Calculated properties

We ran SevenNet-0 (machine-learned potential) on MnCr2O4 (space group F-43m) (-2% biaxial strain in the (001) plane) and found that its energy relative to the unstrained cell is 2.763 meV/atom and its mean in-plane stress, positive in tension is -1.943 GPa.
When TiO2 (space group P42/nmc) (at 7.5 GPa) is calculated with HSE06, the theoretical smallest direct gap is 3.948 eV. In experiments on TiO2 (anatase, I41/amd) at ambient pressure, the smallest direct gap is 3.5 eV.
When orthorhombic LiMgN is calculated with PBE0@PBE, the theoretical smallest direct gap is 4.132 eV. In experiments on LiMgN (alloy, Fm-3m), the band gap is 3.3 eV.
We ran MACE-MPA-0+D3(BJ) (machine-learned potential) on ZnGe3O7 (space group C2) and found that its lowest optical phonon at the zone centre (negative if imaginary) is -43.75 cm⁻¹.
We ran PBEsol on Hg$_{2}$STe (space group #156) (remark: doubtful) and found that its mean distance to the nearest neighbour is 2.621 Å.
We ran PBEsol on Pb$_{2}$S$_{2}$SnTe (space group #71) (under biaxial strain of -3% in the (001) plane) and found that its longest distance from Sn to its first shell of neighbours is 2.933 Å and its strain normal to the (001) plane is 2.317 %.
We ran PBEsol on the scandium aluminum nitride Sc$_{3}$Al$_{2}$N$_{5}$ (space group #71) (under biaxial strain of -1% in the (001) plane) and found that its mean electron mass is 0.29 m_e.
When the magnesium zinc oxide Mg$_{2}$Zn$_{3}$O$_{5}$ (space group #44) (under biaxial strain of +1% in the (001) plane) is calculated with PBEsol, the theoretical smallest direct gap is 1.374 eV. Experiment gives Zn0.6Mg0.4O (alloy, wurtzite, P63mc) an optical gap of 4.35 eV (film, 298 K, direct-gap plot, excitonic edge, barrier layer, optical transmittance).
When Al1 Ga1 In2 O1 S5 (space group Cm, #8) (uniaxial strain ∥ [010]: -3.6%, transverse dimensions constant) is calculated with HSE06@PBE, the theoretical smallest direct gap is 1.338 eV.
When CdHgSSe (space group #160) is calculated with r²SCAN, the theoretical smallest direct gap is 0.167 eV.
We ran PBE on InScO3 (space group P63/mmc) (on the lattice of InGaO3) and found that its lowest optical phonon at the zone centre (negative if imaginary) is 68.30 cm⁻¹, its mean electronic relative permittivity is 4.495, its long-wavelength refractive index (mean over directions) is 2.120 and its birefringence (extraordinary less ordinary index) is -0.014.
We ran PBE+D3(BJ) on the hafnium titanium sulfide HfTiS$_{4}$ (space group #164) and found that its elastic constant C44 is 15.09 GPa and its Poisson's ratio (Hill average) is 0.200.
When the calcium scandium zirconium oxide CaSc$_{2}$ZrO$_{6}$ (space group #123) is calculated with PBEsol, the density is 4.309 g/cm³, the mean distance to the nearest neighbour is 2.117 Å, the lattice constant a is 3.884 Å, the lattice constant c is 8.104 Å and the mean distance from the Ca site to its 4 nearest neighbours is 2.746 Å.
We ran PBEsol on TiNbN2 (space group P4/mmm) and found that its density is 7.042 g/cm³, its mean distance to the nearest neighbour is 2.146 Å, its lattice constant a is 3.046 Å, its lattice constant c is 4.291 Å and its mean distance from the Ti site to its 6 nearest neighbours is 2.151 Å.
When the barium aluminum hafnium oxide BaAl$_{2}$HfO$_{6}$ (space group #44) is calculated with PW91, the hole mass (harmonic mean over directions) is 1.171 m_e.
When the Be-Mn compound Be$_{3}$Mn (space group #221) is calculated with PBEsol, the net moment is 0.23 μB/atom.